DFT results

[rev-vdW-DF2] trigonal NbWSe2Te2 (P3m1, #156), biaxially strained by -1.5% in the (0001) plane: volume = 23.1 Å³/atom
[GFN1-xTB (tight binding)] W3MoSe8 (Imm2): volume = 19.0 Å³/atom
[GGA-PBE] orthorhombic Hf2CrGa3 (Pbcm, #57): volume = 17.0 Å³/atom
[SevenNet-l3i5+D3(BJ) (machine-learned potential)] CsCl-type CsAu (Pm-3m): volume = 38.4 Å³/atom; vs observed: volume = 38.60 Å³/atom (293 K, diffraction)